Within DFT-LDA, fcc chromium dihydride (remark: not the ground state) is found to have an average DOS within approximately ±0.2 eV of the Fermi level of 0.643 states/eV per atom, a Fermi velocity averaged over the Fermi surface of 3.356 10⁵ m/s and a max. atomic spin moment m_s of 0.000 Bohr magnetons.
Within DFT (PBEsol), η-InCu₂ [P6₃/mmc] is found to have an average DOS within approximately ±0.2 eV of the Fermi level of 0.199 states/eV per atom.
Within PBE+SOC, Pd₂BaCTe [P4mm] (under biaxial strain of -3% in the (001) plane) is found to have an average DOS within approximately ±0.2 eV of the Fermi level of 0.452 states/eV per atom.
Ga₃N₂As [Imm2] was studied in DFT (PBE) (remark: doubtful), where its average DOS within approximately ±0.2 eV of the Fermi level equals 0.049 states/eV per atom.
Within rev-vdW-DF2, Pd3Bi2AlCl2 [I-4m2] (at 2 GPa) is found to have an average DOS within approximately ±0.2 eV of the Fermi level of 0.309 states/eV per atom.
Within revPBE, CuBa [Pm3̄m] is found to have an average DOS within approximately ±0.2 eV of the Fermi level of 0.922 states/eV per atom and a Fermi velocity averaged over the Fermi surface of 5.350 10⁵ m/s.
fcc cobalt was studied in r2SCAN meta-GGA, where its average DOS within approximately ±0.2 eV of the Fermi level equals 0.650 states/eV per atom, its Fermi velocity averaged over the Fermi surface equals 5.385 10⁵ m/s, its DOS spin polarization near E_F equals -60.30 % and its max. atomic spin moment m_s equals 1.915 Bohr magnetons. In experiments on Co (cubic close-packed (fcc), nanocrystalline, Fm-3m), the ordered moment is 1.8 μB (film, 21.6 nm, for Co, 300 K, SQUID magnetometry).
Within r2SCAN meta-GGA, Zr₃HfCN₃ [P3m1] is found to have an average DOS within approximately ±0.2 eV of the Fermi level of 0.255 states/eV per atom.
NiPtCoFe [Pmmm] (under biaxial strain of -1.6% in the (010) plane) was studied in DFT (PBEsol), where its average DOS within approximately ±0.2 eV of the Fermi level equals 0.712 states/eV per atom, its Fermi velocity averaged over the Fermi surface equals 3.799 10⁵ m/s, its DOS spin polarization near E_F equals -37.82 %, its max. atomic spin moment m_s equals 2.835 Bohr magnetons, its strain energy equals 5.821 meV atom⁻¹ and its direction-averaged in-plane stress σ_ip (positive for tension) equals -4.931 GPa.
Within r2SCAN meta-GGA, PdCoNbY [Amm2] (external pressure of 6 GPa) is found to have an average DOS within approximately ±0.2 eV of the Fermi level of 0.687 states/eV per atom and a Fermi velocity averaged over the Fermi surface of 3.332 10⁵ m/s.
Within SCAN, Cd₂Zr [I4/mmm] (using the ZrAg₂ cell parameters) is found to have an average DOS within approximately ±0.2 eV of the Fermi level of 1.104 states/eV per atom and a Fermi velocity averaged over the Fermi surface of 3.138 10⁵ m/s.
PtMoTi₂Si₄ [Pm] was studied in WC, where its average DOS within approximately ±0.2 eV of the Fermi level equals 0.662 states/eV per atom.